formula, symmetry, case, measured, functional, remark, WF [eV]
La₂Bi(100), I4/mmm, film thickness 9.3 Å, -, DFT-PBEsol, -, 2.93
BN, -, "(10-10) film, ca. 9 Å thick, outermost boron exchanged for aluminum", -, WC, -, 3.92
Ge₂Sb₂Te₅(010), Cm, film thickness 9.2 Å, "Ge2Sb2Te5 (metastable rock salt, Fm-3m): work function 5.1 eV (film, (111) face, laser photoemission)", WC, -, 4.64
rock-salt TiC, Fm-3m, "(001) surface, 10.7 Å film", "work function 3.8 eV ((001) face, experiment quoted from Oshima et al.)", DFT-r2SCAN, -, 4.60
Mg2Cu, Fddd, "(010) surface, 6.7 Å film", -, DFT (LDA), -, 3.95
MoSn₂(0001), P6₂22, film thickness 4.9 Å, -, HSEsol, -, 4.62
B20 NiSi(001), P2₁3, film thickness 9.0 Å, NiSi (Pnma): work function 4.82 eV, DFT (LDA), -, 4.88
hcp Cd(10-10), -, film thickness 5.1 Å, Cd (P63/mmc): work function 4.1 eV (value at 0 K), PBE+D3, -, 3.86
ScTaGa₂As₂(110), F222, film thickness 6.6 Å, -, DFT-PBEsol, -, 4.23
BiSbSTe₂, -, "As_{Te} (next to 3 Sb) in a sheet, 12.5% As doping", -, DFT-PBEsol, "doubtful: the k-mesh, or the interpolation on it, may be too coarse", 5.21
MoWTe₄, -, sheet, -, revPBE, -, 4.44
LiPdGa2, Fm-3m, "(110) surface, 6.6 Å film", -, rev-vdW-DF2, -, 4.29
cuprostibite (Cu₂Sb), -, "(001) surface plane, film thickness 12.3 Å", -, DFT-PBE, -, 4.53
WP(11-20), P-6m2, film thickness 8.0 Å, -, revPBE, -, 4.37
WMoSi4, C2/m, "(100) surface, 8.1 Å film", -, DFT-PBEsol, -, 4.50
ZrTiSi₂(010), Pmn2₁, film thickness 13.5 Å, -, PW91, -, 2.72
SrSc₂HfGe₂(100), I4mm, film thickness 8.5 Å, -, DFT-PBE, -, 2.60
ZrGeTe(100), P4/nmm, film thickness 9.6 Å, -, DFT-PBE, -, 4.26
Hf₃S₂Se₂Te₂, C2/m, "sheet, 2L", -, DFT (LDA), -, 5.21
CaF2-type NiSi₂(111), -, film thickness 9.3 Å, NiSi2 (Fm-3m): work function 5.03 eV, DFT-PBEsol, -, 4.54
B2 FeCo, Pm-3m, "(110) surface, 4.0 Å film", -, DFT-PBE, -, 4.69
hexagonal WSi₂(0001), -, film thickness 6.6 Å, WSi2 (I4/mmm): work function 4.7 eV (300 K), DFT-PBE, -, 4.40
Cu2Al3, R-3m, "(10-11) surface, 9.8 Å film", -, DFT-PBE, -, 4.23
InS(010), Pnnm, film thickness 21.4 Å, -, DFT-PBE, -, 4.44
BaZrPI(11-20), R3m, film thickness 6.1 Å, -, DFT-PBEsol, -, 2.47
Na₃Sn, -, "(100) film, approximately 10 Å thick", -, r2SCAN+D3(BJ)+SOC, -, 2.92
CoAg(11-20), P-6m2, film thickness 6.7 Å, -, DFT-PBEsol, -, 4.40
fcc Al(001), -, film thickness 10.0 Å, "work function 4.41 eV (fcc, (001) face)", DFT (LDA), -, 4.43
TiFeI₆, R3, "sheet, 1-layer-thick film", -, DFT (LDA), -, 5.44
Fe(111), Fm-3m, film thickness 13.8 Å, "Fe (bcc, Im-3m): work function 4.81 eV (single crystal, (111) face, photoemission)", DFT-PBEsol, doubtful, 5.28
Bi₂InSbTe₆, -, "Pb_{Bi} (site 2 of 2) in a sheet, 1/4 substitution", -, DFT-PBE, doubtful, 5.24
TiSi(010), Cmmm, film thickness 12.3 Å, -, DFT-PBE, -, 3.56